DFT results

At the DFT (PBEsol) level, Mg2CdZn3O6 (P3m1, trigonal) (biaxially strained by -2.4% in the (11-20) plane) shows a CBM effective mass of 0.25 m0.
According to DFT (PBE), TaSbO5 (Amm2) has an average ε∞ of 4.769 and a polarization-averaged long-wavelength refractive index of 2.184.
At the r2SCAN+rVV10 level, α-MgCl2 (R-3m, rhombohedral) (external pressure of 2 GPa) shows a theoretical energy band gap of 6.47 eV. Experimentally, MgCl2 (R-3m) at ambient pressure has a band gap of 7.5 eV (estimated from Cl K X-ray emission and absorption spectra).
According to hybrid DFT (HSE06), a sheet of WSe2 (on the lattice of WS2) has a theoretical energy band gap of 2.02 eV.
At the EAM (force field) level, FeCoPdCu (Pmmm, orthorhombic) (remark: doubtful: it relaxed to a cell whose proportions differ from the given one's by over 8%) shows a G_VRH of 46.57 GPa, a Hill Young's modulus EH of 126.2 GPa, a Poisson's ratio (Hill) of 0.355, a polycrystalline longitudinal elastic wave velocity vl of 4.689 km s⁻¹, a vt (polycrystal) of 2.222 km s⁻¹ and an elastic-constant Debye temperature TD of 320.4 K.
At the MACE-MPA-0 (machine-learned potential) level, FeCo2Ni (P3m1, trigonal) shows a bulk modulus of 175 GPa.
According to optB88-vdW, NaTl-type LiIn has a ΔEf of -0.27 eV per atom.
At the DFT (PBEsol) level, a sheet of Sn4S3Se (+0.75% biaxial strain in its plane) shows a theoretical Eg^dir of 0.969 eV.
According to vdW-DF-C09, YHf2Zr (P-6m2) (at 1.5 GPa) has a V/N of 23.1 Å³/atom.
At the PET-OMat-S (machine-learned potential) level, ordered Ge0.2Si0.8C (I-4m2, tetragonal) shows a ΔEf of -0.13 eV per atom.
At the DFT (PBE) level, Hf2TiCN2 (P3m1, trigonal) shows a V/N of 11.3 Å³/atom.
At the SCAN level, PbSrHfSnO6 (Pmmm) (at 12 GPa) shows a theoretical Eg^dir of 4.013 eV.